Computed values

According to SCAN, a (110) slab of InAlAsSb [Pmn2_1] (7.5 Å thick) has a calculated band gap of 1.35 eV.
According to HSE06 hybrid DFT, BaAgGaGe2 [I-4m2] has a calculated band gap of 0.00 eV.
According to DFT (PBEsol), NiPd2Si4 [C2/m] has a calculated band gap of 0.00 eV.
According to HSE06 hybrid DFT, iodide of Millon's base (Hg2NI) has a calculated band gap of 1.55 eV.
At the DFT-LDA level, an atomically thin sheet of ZrTeSe4 [P2/m] (1L) shows a calculated band gap of 0.98 eV.
According to HSE06 hybrid DFT, FeAu2Ag6 [P-1] has a calculated band gap of 0.00 eV.
At the HSE06 hybrid DFT level, the (100) surface of FePt3Ga [C2/c] (4.4 Å film) shows a calculated band gap of 0.00 eV.
At the DFT (PBEsol) level, a (010) slab of InGa4NAs4 [Cm] (7.8 Å thick) shows a calculated band gap of 1.10 eV.
According to PBEsol0, Al4PAsBiSb [Pm] has a calculated band gap of 1.32 eV.
At the HSE12 level, a (11-20) slab of HgSnS [P3m1] (3.9 Å thick) shows a calculated band gap of 2.05 eV.
At the HSE06 hybrid DFT level, ScCuB [Cmcm] shows a calculated band gap of 0.00 eV.
At the HISS level, an atomically thin sheet of Mo3S5Te [Cm] (1L) shows a calculated band gap of 2.20 eV.
According to HISS, Cu5Hg2Al [Fmmm] has a calculated band gap of 0.00 eV.
At the BEEF-vdW level, La2Pt3NiIn2 [P3m1] shows a calculated band gap of 0.00 eV.
At the HISS+SOC level, a (110) slab of Hf2Pt2AlSb [I-42d] (4.4 Å thick) shows a calculated band gap of 0.00 eV.
At the OFR2 level, In3Se4 [C2/m] shows a calculated band gap of 0.00 eV. Experimentally, In3Se4 (phase not stated) has an optical gap of 0.55 eV (approximate, self-doped n-type).
According to HSE06 hybrid DFT, a (110) slab of Zr3RuO [Cmcm] (12.6 Å thick) has a calculated band gap of 0.00 eV.
According to DFT (PBEsol), a (101) slab of Ti3WCo2 [P4/mmm] (11.5 Å thick) has a calculated band gap of 0.00 eV.
At the HSE06+D3 level, a sheet of Mo2S2SeTe [C2/m] (1 layer) shows a calculated band gap of 2.02 eV.
According to MS-PBEl, TiIrZnGa [F-43m] has a calculated band gap of 0.33 eV.
According to r2SCAN+D3(BJ), CrB-type YGe [Cmcm] has a calculated band gap of 0.00 eV. When it is measured, the band gap is 0 eV (metallic, no gap).
At the DFT (PBEsol) level, Sr3PSb [Pmmn] shows a calculated band gap of 0.74 eV.
At the GW (G0W0 from r2SCAN) level, a (10-10) slab of SrTe [P6_3/mmc] (4.0 Å thick) shows a calculated band gap of 4.01 eV. As measured, bulk SrTe (Fm-3m) has a smallest direct gap of 3.6 eV (optical spectroscopy).
At the HSE06 hybrid DFT level, a (010) slab of SrCuBiS3 [P2_1/m] (7.9 Å thick) shows a calculated band gap of 2.11 eV.
At the HISS level, a (100) slab of AgZn2GaO4 [I-42m] (12.0 Å thick) shows a calculated band gap of 2.58 eV.
According to HSE06 hybrid DFT, In12Se3S [R-3m] has a calculated band gap of 0.00 eV.
At the r2SCAN meta-GGA level, a (101) slab of Rh2NiAl3 [P4/mmm] (11.2 Å thick) shows a calculated band gap of 0.00 eV.
At the HSE03 level, the (010) surface of CuInSTe [Cc] (12.4 Å film) shows a calculated band gap of 1.44 eV.
According to EV93, FeSi-type RuGe (remark: doubtful: the gap is so narrow that the bands may be crossed or inverted) has a calculated band gap of 0.14 eV. Experimentally, it has a band gap of 0.15 eV (B20 cubic, ceramic, electrical resistivity).
According to vdW-DF-C09, RbTcF6 [R-3m] has a calculated band gap of 0.00 eV.
At the r2SCAN meta-GGA level, a (11-20) slab of ScSb [P6_3/mmc] (10.2 Å thick) shows a calculated band gap of 0.00 eV.
According to HSE06 hybrid DFT, Cu4ZnHgSn2Se4Te4 [Amm2] (remark: doubtful) has a calculated band gap of 0.22 eV.